Calculated properties

Mn1 S4 Ti1 (P2/m) | r2SCAN+rVV10 | antiferromagnetic transition temperature: 62 K | molecular-field ordering temperature: 117 K | Weiss temperature: -14 K | spin-wave bandwidth: 41 meV | maximum magnon velocity: 9.3 km s⁻¹ | lowest magnon velocity: 2.3 km s⁻¹
Ac1 N5 Pa2 Zn1 (I4/mcm) | HSE06 | calculated direct gap E$_g$^dir: 1.64 eV | calculated band gap including spin-orbit coupling: 1.42 eV | calculated minimum vertical band gap in the presence of SOC: 1.65 eV
InTaO$_4$ (indium tantalate) (Pnc2) | r²SCAN | number of 2p electrons per oxygen atom in filled states: 4.9 | oxygen 2p band centre (filled states only, valence band top at zero): -2.21 eV
Al2 Ru1 Zr1 (P4/mmm) | r²SCAN | plasma frequency ω$_p$: 5.13 eV | root mean square (RMS) electron velocity on the Fermi surface: 4.77 ×10⁵ m/s | ρ·λ: 9.71 ×10⁻¹⁶ Ω m² | minimum plasma frequency: 4.62 eV | ω$_p$,max: 5.36 eV | resistivity × MFP along the best axis: 8.94 ×10⁻¹⁶ Ω m²
Co4 Se8 Sn1 (F-43m) | r²SCAN | number of 3d electrons per cobalt atom in filled states: 7.7 | cobalt 3d band centre (filled states only, valence band top at zero): -1.34 eV | number of 5s electrons per tin atom in filled states: 1.4 | tin 5s band centre (filled states only, valence band top at zero): -8.13 eV | number of 5p electrons per tin atom in filled states: 2.0 | number of 4p electrons per selenium atom in filled states: 4.4
BaCu2(PO4)2 (P-1) | r2SCAN+U | number of 2p electrons per oxygen atom in filled states: 5.1 | oxygen 2p band centre (filled states only, valence band top at zero): -2.94 eV
Cu1 O1 P1 Y1 (P4/nmm) | r²SCAN | hyperbolic spectral bandwidth Δ(ħω): 0.76 eV | average interband ε₂ between 800 and 2500 nm: 6.4
BeSe (beryllium selenide) (P4/nmm) | r2SCAN+rVV10 shifted to the HSE06 gap | long-wavelength index of refraction: 2.30 | high-frequency dielectric constant: 5.30 | index of refraction n for 589 nm light: 2.38 | optical anisotropy Δn in the long-wavelength limit: 0.097 | Δn at 589 nm: 0.112 | Abbe number V$_d$: 24 [experiment: BeSe (F-43m): electronic permittivity 6.1]
Ho2 O4 S1 Si1 (Pbcm) | r²SCAN | electron density-of-states effective mass: 0.69 mₑ | effective density of states in the conduction band at 300 K: 1.4e+19 cm⁻³ | CB1–CB2 separation: 0.17 eV | valence-band hole effective mass: 0.87 mₑ | valence-band density-of-states effective mass: 3.4 mₑ | effective DOS N$_v$ (T = 300 K): 1.6e+20 cm⁻³
PtO$_2$ (platinum dioxide) (P6$_3$mc) | r2SCAN+rVV10 | electron density-of-states effective mass: 3.4 mₑ | effective density of states in the conduction band at 300 K: 1.6e+20 cm⁻³ | CB1–CB2 separation: 0.56 eV | valence-band hole effective mass: 4.1 mₑ | valence-band density-of-states effective mass: 9.0 mₑ | effective DOS N$_v$ (T = 300 K): 6.7e+20 cm⁻³
B6 Ni12 Tb1 (R-3m) | r²SCAN | plasma frequency ω$_p$: 3.34 eV | root mean square (RMS) electron velocity on the Fermi surface: 3.02 ×10⁵ m/s | ρ·λ: 13.8 ×10⁻¹⁶ Ω m² | minimum plasma frequency: 3.21 eV | ω$_p$,max: 3.58 eV | resistivity × MFP along the best axis: 12.3 ×10⁻¹⁶ Ω m²
As1 Ba3 Cl1 O1 (P2$_1$/m) | r2SCAN+rVV10 shifted to the HSE06 gap | calculated offset of the absorption onset above the band gap: 0.00 eV | photon energy at which the direct absorption coefficient reaches 10 μm⁻¹: 2.90 eV | α$_{direct}$ at λ = 589 nm: 0.00 per μm | ideal solar conversion efficiency of a 0.5 micron thick PV cell without phonon-assisted absorption: 19.4 %
Br9 Os2 Rb3 (P6$_3$/mmc) | r2SCAN+rVV10 | atomic volume: 29.8 A^3/atom
Au1 Br2 Cl3 Rb6 (C2/m) | r2SCAN+rVV10 | convex hull distance ΔE$_{hull}$: 27 meV/atom | cohesion energy: 3.13 eV atom⁻¹ | crystal density: 3.60 g cm⁻³ | formation energy with SOC: -1.807 eV atom⁻¹
Cu3 O2 Rb1 (P-3m1) | HSE06 | calculated direct gap E$_g$^dir: 2.82 eV | calculated band gap including spin-orbit coupling: 2.73 eV
Eu3 Ga1 O6 (Cmc2$_1$) | r²SCAN | opposite-spin valence band edge below the VBM: 1.01 eV | width of the fully spin-polarized energy window above the CBM: 3.34 eV